Task: estimate the DFT-PBEsol result for Ga$_{7}$P$_{2}$Bi$_{4}$Sb (R3m).
Answer: enthalpy of formation -0.01 eV per atom

Task: estimate the BEEF-vdW result for CuIn$_{4}$AlO$_{8}$ (F$\bar{4}$3m) (remark: doubtful: the average over energy may be far from the value at the Fermi level itself, and can even change the other way).
Answer: spin polarization around the Fermi energy -22.99 %

Q: What does DFT-r2SCAN give for PbZnSbF (P4/nmm)?
A: The reflectance at 589 nm is 46.07 %, the real part of the complex refractive index at 589 nm is 4.773, the imaginary part of the refractive index at 589 nm is 1.439, the real part of the complex refractive index at 193 nm is 0.905 and the imaginary part of the refractive index at 193 nm is 1.791.

Q: What does DFT-r2SCAN give for HfW4Si3C8 (P3m1) (-1.5% biaxial strain in the (0001) plane)?
A: The strain perpendicular to the (0001) plane is 0.971 %.

Q: What does r2SCAN+D3(BJ) give for C$_{20}$H$_{8}$S$_{2}$ (P2$_{1}$/c) (under 6 GPa)?
A: The cell volume per atom is 8.6 Å3/atom.
When C20H8S2 (P21/c) at ambient pressure is measured, the volume is 10.75 Å³/atom (173 K, diffraction).

Q: What does HSE06+D3 give for C$_{8}$H$_{9}$FN$_{2}$O$_{3}$ (P$\bar{1}$) (remark: doubtful)?
A: The m$_{e}$* is 3.73 mₑ.

Task: estimate the TASK result for SnSiO4 (F-43m) (remark: doubtful).
Answer: harmonic mean of the directional hole effective masses 2.792 mₑ

Task: estimate the DFT-PBEsol result for Al2Ti2O7 (C2/c) (at 3 GPa) (remark: doubtful).
Answer: harmonic mean of the directional hole effective masses 2.834 mₑ

Q: What does PET-OMat-S (machine-learned potential) give for PtNi$_{3}$SiGe (P$\bar{6}$m2)?
A: The cell volume per atom is 12.7 Å3/atom.

Q: What does DFT-HSE06 give for HfCuSi (P6$_{3}$/mmc)?
A: The min. optical phonon freq. at Γ (imag. as negative) is 106.8 cm⁻¹.

Task: estimate the DFT-HSE06 result for BaCdAsF (P4/nmm) (under uniaxial strain of -0.75% in the [001] direction).
Answer: theoretical band gap 1.65 eV

Task: estimate the PET-OMat-S (machine-learned potential) result for Fe$_{4}$CoNi$_{3}$B$_{4}$ (Amm2).
Answer: enthalpy of formation -0.26 eV per atom

Q: What does DFT-r2SCAN give for Sc6SnTe4S (C2/m)?
A: The ρ$_{calc}$ is 5.322 g/cm3, the ⟨d$_{NN}$⟩ is 2.733 Å, the lattice constant a is 7.053 Å, the cell parameter along the b axis is 12.40 Å, the c-axis lattice parameter is 7.026 Å and the conventional unit cell angle β is 109.0 °.

Task: estimate the DFT-PBEsol result for Ru$_{3}$Co$_{2}$ (I4/mmm) (under uniaxial strain of -2.4% in the [001] direction).
Answer: average transverse strain 0.882 %

Q: What does DFT-r2SCAN give for LiLuCl4 (I41/a)?
A: The cell volume per atom is 21.8 Å3/atom.

Task: estimate the BLYP result for Pb$_{4}$Zn$_{4}$Se$_{7}$Te (P3m1).
Answer: theoretical lowest direct bandgap 0.788 eV

Q: What does DFT-r2SCAN give for Gd$_{2}$BiO$_{2}$ (I4/mmm) (-1% equibiaxial strain in (001))?
A: The total magnetic moment per atom is 2.80 μ_B/atom.

Task: estimate the DFT-HSE06 result for CsRb$_{2}$Ag$_{3}$BiSb (R3m).
Answer: theoretical band gap 1.72 eV

Q: What does DFT-PBEsol give for SrMg$_{5}$Se$_{6}$ (C2/m)?
A: The theoretical band gap is 2.19 eV.

Q: What does DFT-r2SCAN give for cubic TiC (under uniaxial strain of +0.5% in the [110] direction)?
A: The density of states within about 0.2 eV of the Fermi energy is 0.127 states/eV per atom, the strain energy per atom is 0.320 meV per atom and the uniaxial stress (+ tensile, − compressive) is 2.206 GPa.

Q: What does DFT-r2SCAN give for AgAuCdSiSe4 (I-4) (remark: without LO-TO splitting)?
A: The highest optical phonon frequency at Γ is 397 cm⁻¹.

Q: What does PET-OMat-S+D3(BJ) (machine-learned potential) give for TiSn$_{2}$PtSe$_{8}$ (P2/m) (remark: doubtful: it relaxed to a cell whose proportions differ from the given one's by over 8%)?
A: The cell volume per atom is 23.2 Å3/atom.

Task: estimate the DFT-PBEsol result for HfRhGa (Pnma).
Answer: min. optical phonon freq. at Γ (imag. as negative) 57.49 cm⁻¹

Q: What does DFT-PBEsol give for Fe$_{2}$PtAl$_{3}$ (P4/mmm) (under uniaxial strain of +2% in the [100] direction)?
A: The density of states within about 0.2 eV of the Fermi energy is 0.704 states/eV per atom, the spin polarization around the Fermi energy is -43.56 %, the largest local magnetic moment (spin contribution) is 0.296 μB, the strain energy per atom is 1.440 meV per atom and the uniaxial stress (+ tensile, − compressive) is 2.009 GPa.

Task: estimate the MACE-MPA-0 (machine-learned potential) result for Ti$_{2}$CoPd$_{2}$Si$_{4}$ (P$\bar{3}$m1) (same cell size and shape as Ti$_{2}$CoNi$_{2}$Si$_{4}$).
Answer: stiffness matrix element C11 283.2 GPa, stiffness matrix element C12 212.3 GPa, stiffness matrix element C13 236.6 GPa, stiffness matrix element C33 286.2 GPa and stiffness matrix element C44 -79.38 GPa

Q: What does r2SCANh give for CoTeMoO$_{6}$ (P2$_{1}$2$_{1}$2) (remark: not the ground state)?
A: The theoretical band gap is 2.78 eV.

Q: What does DFT (LDA) give for Mg$_{6}$GeO$_{8}$ (Fm$\bar{3}$m) ((001)-plane biaxial strain: +1.6%, cell clamped out of plane)?
A: The theoretical lowest direct bandgap is 4.116 eV.

Q: What does DFT-r2SCAN give for Mg$_{2}$SnO$_{4}$ (Cmc2$_{1}$)?
A: The theoretical lowest direct bandgap is 3.458 eV.

Q: What does DFT-r2SCAN give for La$_{2}$Cu$_{2}$O$_{5}$ (P4$_{2}$/m)?
A: The cell volume per atom is 13.6 Å3/atom.
As measured, La2Cu2O5 (Pbam) has a volume of 12.52 Å³/atom (296 K, diffraction).

Q: What does DFT-r2SCAN give for Fe$_{6}$O (P$\bar{3}$1m)?
A: The density of states within about 0.2 eV of the Fermi energy is 0.682 states/eV per atom, the spin polarization around the Fermi energy is -72.32 % and the largest local magnetic moment (spin contribution) is 2.931 μB.

Task: estimate the DFT-PBEsol result for antiferrodistortive SrTiO$_{3}$ ((001)-plane biaxial strain: -3%, cell clamped out of plane) (remark: without LO-TO splitting).
Answer: highest optical phonon frequency at Γ 879 cm⁻¹
Measurements on unstrained SrTiO3 (cubic perovskite, Pm-3m) find a highest zone-centre phonon of 546.1 cm⁻¹ (single crystal, 300 K, FTIR reflectivity).

Q: What does rVV10 give for SnBrI (Pnma) (+1% equibiaxial strain in (001))?
A: The m$_{e}$* is 0.41 mₑ.